DFT results

PdCuNa4F8 in P-1, triclinic, +2.4% (001) biaxial strain | PBEsol+U | highest spin moment of any atom 0.759 μB
rutile (TiO2), ε_biax = -3% in the (001) plane, all other strains zero | GFN1-xTB (tight binding) | E(ε) − E(0) 17.93 meV per atom | average in-plane stress (tensile positive) -11.32 GPa
zinc blende GaP in F-43m, cubic | GGA-PBE | volume 20.8 Å³/atom [experiment: volume = 20.24 Å³/atom (diffraction)]
SnZrCa2O6 in R3m, rhombohedral | GGA-PBEsol | ΔE_f -2.77 eV atom⁻¹